compound	symmetry	system	lab value	method	remark	result
Hf2ZrC2	R-3m	(0001) face	-	RPBE	-	ΔE_N (RPBE) -2.36 eV
Sr3In2P4	Pnnm	(1 0 0) face	-	band alignment in G0W0 (on r2SCAN's bands)	-	G0W0 ionization potential 4.12 eV; G0W0 electron affinity of the most stable surface 2.58 eV
MgB7 (magnesium heptaboride)	Imma	chromium atom occupying a boron lattice site	-	the study of a defect (r2SCAN, along one configuration coordinate)	-	full width at half-maximum (FWHM) of the defect-related PL band at 300 K 0.37 eV; HR factor of the defect 5.1
ScInS3	I4_1/amd	-	-	hybrid DFT (HSE06)	-	computed E_gap 2.4 eV
Ga2SiTe	I-42d	-	-	an optimally tuned hybrid (PBE-based, with a spin-orbit correction)	-	computed difference between the minimum direct gap and the fundamental gap with the optimally tuned hybrid functional 0.17 eV
HgCdS2	P-4m2	-	-	r2SCAN+rVV10	-	B0 62 GPa
Y3AgS	Pnma	-	-	DFT (r2SCAN)	-	B0 67 GPa
CoGaSn	F-43m	interstitial Se	-	DFT (r2SCAN)	with one Ga atom pushed out of its site	ΔV_rel(Se_i) 23.3 Å^3
white elemental phosphorus	P-1	-	-	DFT (r2SCAN)	-	ε_elec from r2SCAN 4.81
CaFe2O4-type BaGd2O4	-	-	-	hybrid DFT (HSE06)	-	computed smallest direct band-gap energy Eg,dir 4.68 eV
LiBa2Sr	P4mm	-	-	DFT (r2SCAN)	-	ΔHf 0.0 eV/atom
Sr4GaSb	Pnma	-	-	r2SCAN+rVV10	-	volumetric mass density 4.14 g/cc; decomposition energy ΔEd (compound minus competing phases) 0 meV/atom; cohesive energy 2.98 eV/atom; density of states at the Fermi level 0.04 per eV per atom
ZrTa2AlC2	P63/mmc	-	-	DFT (r2SCAN)	-	B0 209 GPa
BaAg2In2	Pnma	-	-	DFT (r2SCAN)	-	elastic shear modulus 16 GPa; modulus of elasticity 43 GPa
PbS2	P42/nmc	start: HSE06	-	GW (G0W0@HSE06)	-	computed E_gap 0.8 eV
CuZn2GaTe4	I-42m	-	-	DFT (r2SCAN)	no self-trapped carrier was found	self-trapped hole (STH) binding energy 0.00 eV
CoBe3	Fm-3m	-	-	DFT (r2SCAN)	the magnetic order is undecided	maximum magnetic moment on an individual atom 0.29 μ_B; spontaneous magnetization 0.00 T; Fermi-level spin polarization magnitude 0.00 %; FM stabilisation energy against the most favourable competing order -1 meV per magnetic atom
Sc6RhTe2	P-62m	-	-	r2SCAN+rVV10	-	volumetric mass density 5.31 g/cc; decomposition energy ΔEd (compound minus competing phases) -2 meV/atom; cohesive energy 4.89 eV/atom; density of states at the Fermi level 0.91 per eV per atom
α-dilanthanum trisulfide	-	-	La2S3 (phase not stated): band gap = 2.91 eV	hybrid DFT (HSE06)	-	computed E_gap 1.7 eV
LiTi4O8	Cm	(0 0 1) face	-	the study of adsorption in BEEF-vdW (on RPBE's structures)	-	BEEF-vdW ensemble uncertainty in the H adsorption energy 0.21 eV; BEEF-vdW ensemble uncertainty in the O adsorption energy 0.30 eV; spread of the difference between the H* and O* binding energies across the BEEF-vdW ensemble 0.16 eV
B2 TiCo	-	-	formation enthalpy = -82.6 kJ/mol (298 K, direct synthesis calorimetry)	DFT (r2SCAN)	-	ΔHf -0.4 eV/atom
W2Mo3Si3	Ibam	-	-	DFT (r2SCAN)	-	volumetric mass density 10.79 g/cc; decomposition energy ΔEd (compound minus competing phases) 18 meV/atom; cohesive energy 6.16 eV/atom; density of states at the Fermi level 0.47 per eV per atom
rutile germanium(IV) oxide	P4_2/mnm	-	-	DFT (r2SCAN)	-	total magnetic moment per atom 0.0 μ_B/atom
TiNbN2	P6_3/mmc	-	-	DFT (r2SCAN)	-	B0 307 GPa
LiZnI3	Cmc2_1	-	-	HSE06+D3	-	computed E_gap 4.0 eV
SrZrGe2O7	P21/c	-	-	DFT (r2SCAN)	-	ΔHf -2.7 eV/atom
ZrAgIn	P-6m2	-	-	DFT (r2SCAN)	-	B0 102 GPa
HeW44Mo20	Cm	NM calculation	-	DFT (r2SCAN)	-	ΔHf 0.1 eV/atom
AuIn32As7P24	Cmm2	(0 1 0) face	-	r2SCAN+rVV10	-	E_surf 0.8 J/m²
In4Se5S	C2/m	-	-	r2SCAN+rVV10	-	atomic volume 25 A^3/atom
Er3CuAu2Al3	P-62m	-	-	DFT (r2SCAN)	-	ΔHf -0.8 eV/atom
SnSe2 (stannic selenide)	I-42d	-	SnSe2 (P-3m1): formation enthalpy = -124.7 kJ/mol (298 K)	r2SCAN+rVV10	-	ΔHf -0.4 eV/atom